First-principles data

| crystal | symmetry | system | functional | calculated Eg^dir [eV] | measured |
|---|---|---|---|---|---|
| Mg6 Se1 Te5 | No. 156 | sheared by +5.4% between the [1-100] and [0001] axes | HSEsol | 2.666 | - |
| selenium disulfide | No. 5 | - | PBE0 | 3.095 | - |
| sodium indate | No. 166 | uniaxially strained by -1% along [11-20] | revPBE+D3(BJ) | 2.251 | unstrained NaInO2 (rhombohedral delafossite, R-3m): band gap 3.9 eV (powder, diffuse reflectance spectroscopy) |
| cadmium metastannate | No. 12 | - | HSE06@PBE | 2.035 | CdSnO3 (Pnma): band gap 3.0 eV (powder) |
| Cd3 S2 Te1 | No. 36 | uniaxially strained by +1.2% along [100] | HSE06@PBE | 1.733 | - |
| K1 Mg1 Sb1 | No. 129 | - | HSE06@PBE | 1.965 | - |
| Ga2TeSe | - | sheet | GLLB-SC | 2.167 | - |
| ordered AlP0.375As0.625 | No. 38 | - | HSE06@PBE | 2.100 | - |
| Mg2 S3 Se1 Zn2 | No. 6 | - | hybrid DFT (HSE06) | 3.103 | - |
| Hf2 N2 O1 | No. 15 | under biaxial strain of -3% in the (001) plane, other dimensions fixed | DFT (PBEsol) | 2.009 | - |
| ordered Si0.5Ge0.5 | No. 25 | (001) biaxial strain, ε = +2.4% | PBE0@PBE | 1.417 | - |
| ordered In0.75Ga0.25P | No. 38 | - | HSE06@PBE | 1.335 | In0.75Ga0.25P (P63mc): band gap 1.6 eV (nanostructure, 10 K, photoluminescence assigned to band-to-band emission) |
| 2H-WSe2 | P63/mmc | - | DFT (r2SCAN) | 1.683 | smallest direct gap 1.69 eV (0 K, reflectance of the A exciton) |
| Ca3BiPO8 | R3m | - | LAK | 2.153 | - |
| Cd1 O6 Rb2 Se2 | No. 166 | - | PW91 | 3.928 | band gap 4.75 eV (powder, UV-vis diffuse reflectance) |
| Mg4Zn3O7 | R-3m | R-3m order with 29% unlike pairs | DFT (PBEsol) | 2.349 | - |